Computed values

Crystal & Space group & System & Functional & Theoretical bandgap [eV] & experimental value \\
\hline
In$_2$O$_5$Sr$_2$ & C2/m, #12 & - & HSE06 & 3.03 & - \\
Hf$_2$Sb & Fmmm, #69 & - & PBEsol & 0.00 & - \\
wurtzite MgTe & - & uniaxial [11-20] strain of -2% & BLYP & 2.23 & unstrained MgTe (β, wurtzite, P63mc): band gap = 3.49 eV (direct) \\
AgCNS & C2/c & at 4 GPa & HSE06 & 2.97 & AgCNS (C2/c): band gap = 3.4 eV (powder, nanostructure, diffuse reflectance) \\
Al$_4$As$_4$CaSe & R3m, #160 & - & PBEsol & 1.11 & - \\
In$_2$Mg$_2$O$_5$ & R3m, #160 & uniaxial [0001] strain of +3% & DD-r²SCANH & 4.15 & - \\
3R-S$_2$W & - & +2.4% equibiaxial strain in (0001) & HSE06+D3(BJ) & 1.13 & unstrained S2W (3R, R3m): optical gap = 2.07 eV \\
rock-salt NaCl & Fm-3m & - & HSE06 & 6.55 & band gap = 8.5 eV (NaCl structure, approximate value) \\
MgNOSc & Pmma, #51 & - & HSE06 & 3.31 & - \\
BaGa$_2$Se$_2$Te$_2$ & Cccm, #66 & - & PBE0 & 2.61 & - \\
SrRhGa3 & I4mm & - & r2SCAN & 0.00 & - \\
In2SeS & Cm & +1% uniaxial strain along [010] & DD-r²SCANH & 1.91 & - \\